Computed values

Q: What does MACE-MPA-0 (machine-learned potential) give for B4 MgS?
A: The V/N is 23.2 Å^3/atom.
As measured, MgS (Fm-3m) has a volume of 17.61 Å³/atom (diffraction).

Q: What does r2SCAN give for a (010) slab of titanium molybdenum nitride Ti<sub>3</sub>MoN<sub>2</sub> (space group #44) (t<sub>film</sub> = 6.2 Å)?
A: The average nearest-neighbour interatomic distance is 2.014 angstrom, the film thickness t from the outermost nuclear positions is 4.407 angstrom and the minimum distance between any two atoms is 1.945 angstrom.

Task: estimate the LDA (VWN) result for a (001) slab of cesium iodide CsI (space group #225) (t<sub>film</sub> = 15.6 Å).
Answer: theoretical minimum direct band gap 3.628 eV
When bulk CsI (Pm-3m) is measured, the band gap is 6.4 eV.

Q: What does r2SCAN give for the point defect Mn<sub>Fe</sub> in intermetallic Zr<sub>2</sub>Fe (space group #140) (with 25% manganese)?
A: The length of lattice vector a is 6.230 angstrom, the c lattice constant is 5.758 angstrom, the mean dopant–neighbour distance over the 10 closest atoms is 2.738 angstrom and the ΔV/V (per-atom volumes) is 0.307 %.

Task: estimate the PBE result for a two-dimensional (2D) nanosheet of H1 Si4 (outermost H replaced by Br).
Answer: electron affinity 4.52 eV

Q: What does SevenNet-l3i5 (machine-learned potential) give for the neutral point defect V<sub>Ba</sub> in rocksalt BaO (supercell of 32 atoms, under barium-rich conditions)?
A: The E<sub>f</sub> is 5.39 eV.

Task: estimate the PBEsol result for ZrCuSiP (space group P4/nmm).
Answer: length of lattice vector a 3.562 angstrom, c lattice constant 9.354 angstrom, mass density 5.984 g/cm³, average nearest-neighbour interatomic distance 2.498 angstrom and minimum distance between any two atoms 2.396 angstrom
Experimentally, ZrCuSiP (P4/nmm) has a = 3.567, c = 9.446 Å.

Q: What does PBEsol give for the point defect N<sub>C</sub> (site 4 of 7) in 21R-SiC (space group #160) (with 14.3% nitrogen)?
A: The length of lattice vector a is 3.077 angstrom, the c lattice constant is 52.38 angstrom, the mean dopant–neighbour distance over the 4 closest atoms is 1.889 angstrom and the ΔV/V (per-atom volumes) is -1.237 %.

Q: What does PBE+D3(BJ) give for ordered W<sub>0.5</sub>Mo<sub>0.5</sub>Se<sub>1.5</sub>Te<sub>0.25</sub>S<sub>0.25</sub> (space group #156)?
A: The B<sub>0</sub> is 56 GPa.

Q: What does PBEsol give for the neutral point defect Li<sub>i</sub> in zincblende GeC (calculated in a cell of 32 atoms) (remark: doubtful)?
A: The total spin magnetic moment of the cell is 0.312 Bohr magnetons and the largest on-site spin moment is 0.003 Bohr magnetons.

Q: What does LAK give for the point defect Si<sub>N</sub> (next to 1 B) in B1 Ca3 N3 (space group #123) (1-in-12 replacement) (remark: doubtful: it includes the strain energy of another functional's geometry)?
A: The ΔE<sub>sub</sub> is 5.13 eV.

Q: What does PBE+D3 give for a sheet of Al5GaSe6 (remark: doubtful)?
A: The ionization potential (IP) is 5.61 eV.

Task: estimate the LDA result for a two-dimensional (2D) nanosheet of In1 Sb1 Se1 Te2 (space group #160) (3 layers thick) (remark: doubtful).
Answer: work function 4.58 eV

Task: estimate the RPBE result for the neutral point defect V<sub>Si</sub> (site 9 of 11) in Ge3 Si11 (space group #8) (supercell of 56 atoms, under germanium-rich conditions) (remark: doubtful: it includes the strain energy of another functional's geometry).
Answer: E<sub>f</sub> 2.90 eV

Task: estimate the HSEsol result for InAlO3 (space group Cm).
Answer: theoretical energy gap 3.10 eV

Task: estimate the r2SCAN result for a neutral N vacancy (next to 3 Al and 1 Ga) in In2GaAl3N6 (space group Cm) (36-atom cell) (remark: doubtful).
Answer: total spin magnetic moment of the cell 0.930 Bohr magnetons

Task: estimate the PBE result for intermetallic RuFe<sub>2</sub>Ni (110) (space group #123) (t<sub>film</sub> = 4.2 Å).
Answer: average nearest-neighbour interatomic distance 2.449 angstrom, film thickness t from the outermost nuclear positions 2.335 angstrom and minimum distance between any two atoms 2.436 angstrom

Task: estimate the HSE06 result for C2 Si1 Zr1 (11-20) (space group #160) (t<sub>film</sub> = 9.9 Å).
Answer: theoretical energy gap 1.46 eV

Q: What does LDA give for a two-dimensional (2D) nanosheet of monoclinic GeP (2 layers thick)?
A: The ionization potential (IP) is 5.36 eV.

Task: estimate the PBEsol result for ordered Sn<sub>0.375</sub>Si<sub>0.125</sub>Ge<sub>0.5</sub> (space group #215).
Answer: length of lattice vector a 5.969 angstrom

Q: What does PBE+D3(BJ) give for a two-dimensional (2D) nanosheet of indium telluride InTe (space group #194) (thickness 1 layer)?
A: The ionization potential (IP) is 5.46 eV.

Q: What does PBEsol give for the point defect Ti<sub>La</sub> in Cu1 La1 O1 Se1 (space group #129) (1-in-8 replacement)?
A: The length of lattice vector a is 3.972 angstrom, the c lattice constant is 8.688 angstrom, the mean dopant–neighbour distance over the 4 closest atoms is 1.950 angstrom and the ΔV/V (per-atom volumes) is -1.716 %.

Q: What does PBEsol give for the neutral point defect V<sub>Hf</sub> in ordered Hf<sub>0.5</sub>Zr<sub>0.5</sub>O<sub>2</sub> (space group #11) (calculated in a cell of 24 atoms) (remark: doubtful: the moment doesn't fit the electron count, so bands are partly filled on this k-mesh)?
A: The total spin magnetic moment of the cell is 2.566 Bohr magnetons and the largest on-site spin moment is 0.446 Bohr magnetons.

Task: estimate the r2SCAN result for ordered In<sub>0.2</sub>Ga<sub>0.8</sub>As (11-20) (space group #160) (t<sub>film</sub> = 4.1 Å).
Answer: ionization potential (IP) 5.43 eV

Q: What does PBEsol give for a slab cut parallel to the (110) plane of intermetallic NiAl (approximately 12 Å thick, with Sn on the outermost Al sites)?
A: The near-Fermi-level density of states (DOS, window half-width ≈ 0.2 eV) is 0.495 states/eV per atom.

Q: What does PET-OMAD-S (machine-learned potential) give for a (10-10) slab of zirconium nitride ZrN (space group #194) (t<sub>film</sub> = 11.1 Å)?
A: The surface energy per unit area is 1.72 J/m2.

Q: What does HSE06@PBE give for alpha-Ga2O3 (space group R-3c)?
A: The theoretical energy gap is 4.40 eV.
Measurements on it find a band gap of 5.1 eV (α, corundum).

Q: What does HSE06@PBE give for a (010) slab of strontium arsenide Sr<sub>3</sub>As<sub>4</sub> (space group #43) (t<sub>film</sub> = 4.4 Å)?
A: The ionization potential (IP) is 3.76 eV.

Q: What does PBEsol give for a two-dimensional (2D) nanosheet of ordered HfSTe<sub>0.25</sub>Se<sub>0.75</sub>?
A: The average nearest-neighbour interatomic distance is 2.581 angstrom, the out-of-plane distance between the outermost atoms is 3.290 angstrom, the length of lattice vector a is 7.345 angstrom, the average nearest-neighbor distance around Te (CN = 3) is 2.875 angstrom and the average nearest-neighbor distance around Se (CN = 3) is 2.658 angstrom.

Task: estimate the r2SCAN+rVV10 result for HfSnSi2O8 (space group P1) (remark: doubtful).
Answer: harmonic average of the effective mass of holes over crystal directions 3.284 m_0

Task: estimate the HSE06 result for the aluminum oxide Al<sub>6</sub>O (space group #166).
Answer: theoretical energy gap between occupied and unoccupied states 0.000 eV

Task: estimate the PBEsol result for intermetallic Li<sub>8</sub>Pt<sub>8</sub>ZnGa<sub>15</sub> (space group #216).
Answer: length of lattice vector a 12.19 angstrom